Calculated properties

Task: estimate the DFT (PBE) result for a 2D sheet of GeSSe.
Answer: mean in-plane stiffness (2D Young's modulus) 60.74 N/m

Q: What does HSE06 hybrid DFT give for yttrium orthoscandate (YScO₃) [R32, No. 155]?
A: The calculated electronic band gap is 6.23 eV.
As measured, YScO3 (amorphous) has a band gap of 6.0 eV (film).

Task: estimate the DFT (PBE) result for NbV2Ge2 [P4/mbm].
Answer: net spin moment 0.00 μ_B/atom

Task: estimate the DFT (PBEsol) result for silver niobium oxide (AgNbO₃) [C2/m, No. 12].
Answer: crystal density 5.105 g/cm3, average nearest-neighbor distance 1.981 Å, lattice parameter a 5.478 Å, b lattice parameter 9.313 Å, c-axis lattice parameter 6.658 Å and average distance from the Ag site to its 4 nearest neighbors 2.487 Å
In experiments on AgNbO3 (phase not stated), the density is 6.8 g/cm³ (theoretical (X-ray) density).

Q: What does DFT-LDA give for B1 zinc(II) oxide (remark: doubtful)?
A: The B_0 is 208 GPa.
Experimentally, ZnO (Fm-3m) has a bulk modulus of 202.5 GPa (powder, 300 K, high-pressure X-ray diffraction).

Q: What does WC give for NiAgCu2 [R-3m]?
A: The density of states within about 0.2 eV of the Fermi energy is 0.548 states/eV per atom, the mean Fermi speed is 5.318 10⁵ m/s and the largest atomic spin magnetic moment is 0.000 μB.

Task: estimate the r2SCAN meta-GGA result for Mn₂O₉Te₃ [P6₃/m, No. 176].
Answer: calculated band gap on the k-point mesh, which may exceed the true gap (0 if below 0.1 eV) 0.00 eV

Q: What does DFT (PBE) give for tetragonal pentamolybdenum trisilicide?
A: The lattice parameter a is 9.688 Å, the c-axis lattice parameter is 4.915 Å, the crystal density is 8.122 g/cm3, the average nearest-neighbor distance is 2.519 Å, the minimum first-shell coordination distance d_min of Mo is 2.457 Å and the first-shell Mo bond distance (max.) is 3.249 Å.
Measurements on it find a = 9.643, c = 4.91 Å (D8m) and a density of 8.24 g/cm³ (tetragonal).

Task: estimate the GW (G0W0 from PBE) result for NbReS₈W₂ [Pmm2, No. 25] (+1.6% uniaxial strain parallel to [001]).
Answer: calculated electronic band gap 1.06 eV

Q: What does DFT (PBEsol) give for ordered MgS₀.₅Te₀.₅ [P3m1, No. 156]?
A: The V/N is 27.6 Å³ per atom.

Q: What does DFT (PBE) give for ordered MnS₀.₈Se₀.₂ [R3m, No. 160]?
A: The V/N is 23.5 Å³ per atom.

Task: estimate the DFT (PBE) result for LiHg6Cd [P4/mmm].
Answer: density of states within about 0.2 eV of the Fermi energy 0.311 states/eV per atom

Task: estimate the DFT (PBEsol) result for SiGe5N8 [Pm].
Answer: ΔH_f -0.40 eV per atom

Task: estimate the r2SCAN meta-GGA result for a 2D sheet of S₂Te₂VW (+1.5% equibiaxial in-plane strain).
Answer: density of states within about 0.2 eV of the Fermi energy 0.342 states/eV per atom, spin polarization near the Fermi level -40.55 % and largest atomic spin magnetic moment 0.779 μB

Task: estimate the r2SCAN meta-GGA result for α-Ga2O3 [R-3c] (-1.2% biaxial strain in the (0001) plane).
Answer: relative change in the (0001) interplanar spacing 0.870 %

Task: estimate the SevenNet-l3i5 (machine-learned potential) result for AlGaIn₂O₆ [Cm, No. 8] (under biaxial strain of -1.2% in the (100) plane).
Answer: V/N 12.2 Å³ per atom

Q: What does EAM (force field) give for Ag₇Ni [Cmmm, No. 65] (remark: without LO-TO splitting)?
A: The highest phonon wavenumber at q = 0 (without LO–TO splitting) is 192 cm^-1.

Task: estimate the DFT-LDA result for C₃MoSi₂ [Imm2, No. 44] (remark: doubtful: it includes the strain energy of another functional's geometry).
Answer: ΔH_f 0.27 eV per atom

Task: estimate the DFT (PBE) result for Li3Te4TaO12 [P1] (-0.75% biaxial strain in the (001) plane).
Answer: hole effective mass (harmonic mean over directions) 2.696 mₑ, ΔE vs. the undeformed cell 0.334 meV atom⁻¹ and avg. in-plane stress (+ = tension) -0.304 GPa

Task: estimate the PBE+D2 result for Nb2O5 [Pbam] (remark: doubtful: it includes the strain energy of another functional's geometry).
Answer: total energy with respect to the Pmm2 structure 52.32 meV atom⁻¹

Task: estimate the DFT (PBEsol) result for niobium(IV) carbide (NbC) [F4̄3m, No. 216] (-0.75% uniaxial strain parallel to [111]).
Answer: V/N 13.8 Å³ per atom
As measured, unstrained NbC (Fm-3m) has a volume of 11.16 Å³/atom (diffraction).

Task: estimate the DFT (PBEsol) result for HLiNbO₆Ta [R3, No. 146].
Answer: V/N 9.5 Å³ per atom

Q: What does PET-OMAD-S (machine-learned potential) give for diamond cubic Si [Fd-3m]?
A: The V/N is 20.1 Å³ per atom.
In the lab, it shows a volume of 20.02 Å³/atom (298 K, diffraction).

Q: What does DFT (PBE) give for Ti3CN2 [P-3m1] (+1.5% biaxial strain in the (11-20) plane, other dimensions held)?
A: The average nearest-neighbor distance is 2.142 Å, the minimum first-shell coordination distance d_min of N is 2.137 Å and the first-shell N bond distance (max.) is 2.200 Å.

Task: estimate the r2SCAN meta-GGA result for Mo₂N₃Ta [P3̄m1, No. 164] (under biaxial strain of +0.75% in the (101̄0) plane).
Answer: density of states within about 0.4 eV of the Fermi energy 0.409 states/eV per atom

Task: estimate the DFT (PBE) result for Co₁₅Cr₂Pr₂ [C2/m, No. 12].
Answer: lattice parameter a 9.424 Å, b lattice parameter 8.440 Å, c-axis lattice parameter 6.299 Å and lattice angle β of the conventional cell 99.20 deg

Task: estimate the PBE0@PBE result for sodium indate (NaInO₂) [R3̄m, No. 166] (+2% uniaxial strain parallel to [112̄0]).
Answer: calculated smallest direct gap 4.200 eV
Measurements on unstrained NaInO2 (R-3m) find a band gap of 3.9 eV (powder).

Q: What does HSE06 hybrid DFT give for HfSe₂SnTe₂ [C2, No. 5]?
A: The calculated electronic band gap is 1.00 eV.

Task: estimate the rev-vdW-DF2 result for Ge3Bi2Te6 [R3m] (-0.5% biaxial strain in the (0001) plane).
Answer: V/N 30.6 Å³ per atom
Measurements on unstrained Ge3Bi2Te6 (R3m) find a volume of 28.37 Å³/atom (diffraction).

Q: What does MACE-MPA-0 (machine-learned potential) give for In₂O₆SiZn [P6̄m2, No. 187]?
A: The lowest optical phonon frequency at Γ (imaginary shown as negative) is 64.38 cm^-1.

Q: What does DFT (PBEsol) give for lutetium orthoniobate (LuNbO₄) [P2₁, No. 4]?
A: The B_0 is 168 GPa.

Q: What does SevenNet-0 (machine-learned potential) give for ordered Sn₀.₅Ge₀.₅O [Cm, No. 8] (remark: doubtful: it includes the strain energy of another functional's geometry)?
A: The ΔH_f is -1.14 eV per atom.